Simulation summary

According to PBEsol, Al2AsSb (Pmn21) (-1.5% axial strain in the [010] direction) (remark: without LO-TO splitting) has a top zone-centre optical mode of 363 cm^-1.
At the PBE+D3(BJ) level, TeSe (P3221) (biaxial ε∥ = +0.8%, (0001) plane) (remark: without LO-TO splitting) shows a top zone-centre optical mode of 175 cm^-1.
According to PBEsol+D3(BJ)-ATM, α-quartz SiO2 (P3221) (biaxial ε∥ = +2%, (0001) plane) (remark: without LO-TO splitting) has a top zone-centre optical mode of 1133 cm^-1. As measured, unstrained SiO2 (P3221) has a highest zone-centre phonon of 1157 cm⁻¹ (1.5 K, infrared reflectivity fit).
According to r²SCAN, wurtzite BN (-3% axial strain in the [0001] direction) (remark: without LO-TO splitting) has a top zone-centre optical mode of 1169 cm^-1. Measurements on unstrained BN (hexagonal, AA' stacking, P63/mmc) find a highest zone-centre phonon of 1366 cm⁻¹ (Raman spectroscopy).
According to vdW-DF2, K2ClBr (R-3m) (remark: without LO-TO splitting) has a top zone-centre optical mode of 151 cm^-1.
According to PET-OMAD-S (machine-learned potential), SnSi7C8 (P3m1) (remark: without LO-TO splitting) has a top zone-centre optical mode of 900 cm^-1.
According to MACE-MPA-0 (machine-learned potential), Ba3LaBi2 (Immm) (remark: without LO-TO splitting) has a top zone-centre optical mode of 84 cm^-1.
At the PBE level, HfTiN2 (P4/mmm) (biaxial ε∥ = +2%, (001) plane) (remark: without LO-TO splitting) shows a top zone-centre optical mode of 557 cm^-1.
At the PBE+D3(BJ) level, Sn2ZrS6 (P-3m1) (remark: without LO-TO splitting) shows a top zone-centre optical mode of 355 cm^-1.
According to PBEsol, Ca2ZnN2 (I4/mmm) (biaxial ε∥ = +1.6%, (001) plane) (remark: without LO-TO splitting) has a top zone-centre optical mode of 686 cm^-1.
According to PET-OMat-S (machine-learned potential), In3P2As (I-4m2) (remark: without LO-TO splitting) has a top zone-centre optical mode of 302 cm^-1.
At the rev-vdW-DF2 level, In2TeSe (P63mc) (remark: without LO-TO splitting) shows a top zone-centre optical mode of 204 cm^-1.
According to PBE, NbFeSb (F-43m) (remark: without LO-TO splitting) has a top zone-centre optical mode of 256 cm^-1.
At the PET-OMat-S (machine-learned potential) level, Ti2Ta2Al5Ni (P4mm) (remark: without LO-TO splitting) shows a top zone-centre optical mode of 338 cm^-1.
According to MACE-MPA-0 (machine-learned potential), Ag6PbO5 (I4mm) (remark: without LO-TO splitting) has a top zone-centre optical mode of 401 cm^-1.
At the SevenNet-0 (machine-learned potential) level, AgTlGe2O6 (R-3) (remark: without LO-TO splitting) shows a top zone-centre optical mode of 571 cm^-1.
According to EAM (force field), hcp Ag (P63/mmc) (biaxial ε∥ = +2.4%, (10-10) plane) (remark: without LO-TO splitting) has a top zone-centre optical mode of 150 cm^-1.
According to PBE, CdZn2S3 (Imm2) (remark: without LO-TO splitting) has a top zone-centre optical mode of 310 cm^-1.
According to r²SCAN, NbRu2Pt (Fm-3m) (remark: without LO-TO splitting) has a top zone-centre optical mode of 147 cm^-1.
According to PBE+D4, zinc-blende GaSb (F-43m) (biaxial ε∥ = +2.4%, (110) plane) (remark: doubtful: the pseudopotential, basis or grid may have caused an error; without LO-TO splitting) has a top zone-centre optical mode of 218 cm^-1. Experimentally, GaSb (F-43m) has a highest zone-centre phonon of 226 cm⁻¹ (by Raman scattering, on a bulk sample).
According to WC, HfNiSi2 (P4/mmm) (remark: without LO-TO splitting) has a top zone-centre optical mode of 361 cm^-1.
According to PBEsol, In6PAs5 (P3m1) (remark: without LO-TO splitting) has a top zone-centre optical mode of 308 cm^-1.
According to SevenNet-0 (machine-learned potential), Ba2OTe (P3m1) (at 1.5 GPa) (remark: without LO-TO splitting) has a top zone-centre optical mode of 312 cm^-1.
At the PET-OMat-S (machine-learned potential) level, HPTe3 (R-3) (remark: without LO-TO splitting) shows a top zone-centre optical mode of 669 cm^-1.
According to r2SCAN+rVV10, B2AsSb (P3m1) (-2.4% biaxial strain in the (0001) plane) (remark: without LO-TO splitting) has a top zone-centre optical mode of 701 cm^-1.
According to PET-OMat-S (machine-learned potential), Ti2PdNiSi4 (Pm) (remark: without LO-TO splitting) has a top zone-centre optical mode of 451 cm^-1.
According to RPBE, IrAl2 (P4/mmm) (+1% axial strain in the [110] direction) (remark: without LO-TO splitting) has a top zone-centre optical mode of 362 cm^-1.
At the r2SCAN+rVV10 level, Hf3SSe5 (P3m1) (remark: without LO-TO splitting) shows a top zone-centre optical mode of 307 cm^-1.
According to RPBE, fluorite-type PtIn2 (remark: without LO-TO splitting) has a top zone-centre optical mode of 126 cm^-1.
At the PET-OMAD-S+D3(BJ) (machine-learned potential) level, Cd4Zn2S3Se3 (P3m1) (remark: without LO-TO splitting) shows a top zone-centre optical mode of 315 cm^-1.
At the PET-OMat-S (machine-learned potential) level, Ga5SbP6 (P3m1) (remark: without LO-TO splitting) shows a top zone-centre optical mode of 351 cm^-1.
At the MACE-MPA-0+D3(BJ) (machine-learned potential) level, ScIn3N4 (Pm-3m) (-1.5% biaxial strain in the (001) plane) (remark: without LO-TO splitting) shows a top zone-centre optical mode of 485 cm^-1.